First-principles data

[r2SCAN+rVV10] Cu3VTe2S2 in Cmm2, No. 35: theoretical band gap = 0.67 eV
[r²SCAN] Cs4B5C25 in Amm2, No. 38, (100) surface plane: adsorption energy of whole H2 in r2SCAN = -0.13 eV
[r²SCAN] Li4Zn3S5 in I-4m2, No. 119, (101) surface plane: surface energy = 0.46 J/m2
[r²SCAN] Mg2BeAsBr3 in P-3m1: net moment = 0.00 μB/atom
[r2SCAN+rVV10] AgBiS2 in Pnma, No. 62, (100) surface plane: surface energy = 0.46 J/m2
[r²SCAN] Pd3B in Cmcm, No. 63: volume = 13.5 Å³/atom; vs expt.: Pd3B (Pnma): volume = 12.49 Å³/atom (diffraction)
[HSE] BaCaZrF8 in C2/c, No. 15: net moment = 0.00 μB/atom
[HSE] Ca2DyTaO6 in P2_1/c, No. 14 (remark: 4f levels left out): theoretical band gap = 5.66 eV
[r²SCAN] CrNb10VAsTe15 in Pm, No. 6: shear modulus = 33 GPa, Young's modulus = 83 GPa
[r²SCAN] Co5Pt4 in I4/mmm, No. 139: density = 15.23 g/cm³, energy above competing phases = 23 meV/atom, cohesive energy = 5.26 eV/atom, states at Fermi level = 0.78 per eV per atom
[r²SCAN] Ga8BiAs7 in F-43m, (111) surface (remark: may be polar): surface energy = 0.89 J/m2
[GGA-PBEsol] TaV2Sn2C2 in P-3m1, No. 164: net moment = 0.00 μB/atom